AgPS (Pnma, no. 62), biaxially strained by -2.4% in the (001) plane
functional: DFT-r2SCAN
energy relative to the unstrained cell: 6.553 meV/atom
mean in-plane stress, positive in tension: -2.149 GPa

TiTa2AlC2 (P63/mmc)
functional: DFT-HSE06
remark: doubtful: it includes the strain energy of another functional's geometry
formation energy: -0.82 eV per atom

Bi2O2Se (I4/mmm, no. 139)
functional: DFT-HSE06
lowest optical phonon at the zone centre (negative if imaginary): 22.35 cm⁻¹

AgRb2VO4 (I-42m), at 2.5 GPa
functional: HSE06+BSE
binding energy of the lowest direct exciton: 1.908 eV
energy of the lowest bright exciton: 2.384 eV

CdPb2S5Sn2 (R-3m, no. 166)
functional: DFT-PBEsol
lowest optical phonon at the zone centre (negative if imaginary): 38.54 cm⁻¹

Mn6NbTa2V3 (Cmmm, no. 65), biaxially strained by +3% in the (010) plane
functional: DFT-PBEsol
density of states within about 0.4 eV of the Fermi level: 0.576 states/eV per atom
energy relative to the unstrained cell: 25.19 meV/atom
mean in-plane stress, positive in tension: 10.07 GPa

GaNi2Pd (P4/mmm, no. 123)
functional: mBEEF
density of states within about 0.2 eV of the Fermi level: 0.491 states/eV per atom
mean Fermi velocity: 3.428 10⁵ m/s
spin polarisation near the Fermi level: -58.91 %
largest spin moment on one atom: 0.527 μB

Al5As6Ga (Pmm2, no. 25)
functional: PET-OMAD-S (machine-learned potential)
shear modulus (Hill average): 36.48 GPa
Young's modulus (Hill average): 92.58 GPa
Poisson's ratio (Hill average): 0.269
Vickers hardness (empirical estimate): 5.509 GPa
longitudinal speed of sound in a polycrystal: 5.401 km/s
transverse speed of sound in a polycrystal: 3.037 km/s

Ir3V (Pm-3m, no. 221), at the lattice parameters of TiIr3
functional: DFT-PBEsol
electron-phonon coupling constant λ: 0.312
electrons' mean free path at 300 K: 9.218 nm

AlGa4N4P (R3m, no. 160)
functional: PET-OMAD-S (machine-learned potential)
remark: without LO-TO splitting
highest zone-center phonon frequency: 671 cm⁻¹

CoIn2Sc3 (P4/mmm, no. 123), biaxially strained by +1.2% in the (110) plane
functional: DFT-HSE06
calculated band gap: 0.00 eV

L10 FePt
functional: DFT-r2SCAN
remark: without LO-TO splitting
highest zone-center phonon frequency: 239 cm⁻¹

BaIr2Sb2 (I4/mmm, no. 139)
functional: DFT (LDA)
volume: 23.7 Å³ per atom

F6MgTi (Fm-3m, no. 225)
functional: PET-MAD-S 1.6+D3(BJ) (machine-learned potential)
bulk modulus: 83 GPa

Cu2LaSb2Sr (P-3m1, no. 164)
functional: revTPSS
volume: 24.9 Å³ per atom

Fr2MoOI5 (I4mm)
functional: DFT-r2SCAN
remark: not the ground state
mean electron effective mass: 1.25 electron masses

NiCu2Al4 (I4/mmm)
functional: DFT-PBEsol
bulk modulus: 129 GPa

Au2CaGe2 (I4/mmm, no. 139)
functional: r2SCAN+rVV10
volume: 20.2 Å³ per atom
measured: volume = 20.08 Å³/atom (diffraction)

GeSiSn3 (R3m, no. 160), strained +1.8% in shear between [1-100] and [0001]
functional: GFN1-xTB (tight binding)
energy relative to the unstrained cell: 0.540 meV/atom
shear stress: 0.334 GPa

Pb2S5SeZr (P3m1, no. 156)
functional: vdW-DF3-opt2
formation energy: -0.62 eV per atom

Be2Cd3Te6Zn (P1, no. 1)
functional: DFT-r2SCAN
bulk modulus: 47 GPa

InNi4Sc (Cmmm, no. 65)
functional: DFT-r2SCAN
volume: 14.3 Å³ per atom

GaIn2P3 (P3m1, no. 156), biaxially strained by -2.25% in the (0001) plane
functional: PET-OMat-S (machine-learned potential)
volume: 23.8 Å³ per atom

AgTeTl (Pnma, no. 62)
functional: DFT-HSE06
calculated band gap: 1.12 eV

Cd4Hg2S3Se3 (Cm, no. 8)
functional: DFT-PBEsol
mean electron effective mass: 0.04 electron masses

AlCa2F8 (C2/m, no. 12), strained +1.5% in shear between [100] and [010]
functional: SevenNet-0 (machine-learned potential)
remark: without LO-TO splitting
highest zone-center phonon frequency: 543 cm⁻¹

Nowotny–Juza AsLiZn, uniaxial ε_[110] = +2%, ε_⊥ = 0
functional: SCAN+rVV10
calculated band gap: 0.99 eV
measured: unstrained AsLiZn (F-43m): band gap = 1.51 eV

CaMg2S3 (P-3m1)
functional: DFT-r2SCAN
mean electron effective mass: 0.49 electron masses

BaSi2 (P4332), +2% biaxial strain in the (111) plane
functional: MACE-MPA-0 (machine-learned potential)
energy relative to the unstrained cell: 6.559 meV/atom
mean in-plane stress, positive in tension: 1.990 GPa

GeSi5Sn2 (P-42m, no. 111)
functional: DFT-r2SCAN
remark: without LO-TO splitting
highest zone-center phonon frequency: 439 cm⁻¹

Pb5Se4Te (C2/m, no. 12), under uniaxial strain of -0.75% in the [001] direction
functional: DFT-r2SCAN
volume: 30.4 Å³ per atom

MgO3Pd2 (Immm, no. 71)
functional: DFT-PBEsol
density: 7.458 g/cm³
mean distance to the nearest neighbour: 2.123 Å
lattice constant a: 3.083 Å
lattice constant b: 4.297 Å
lattice constant c: 9.585 Å
mean distance from the Pd site to its 6 nearest neighbours: 2.244 Å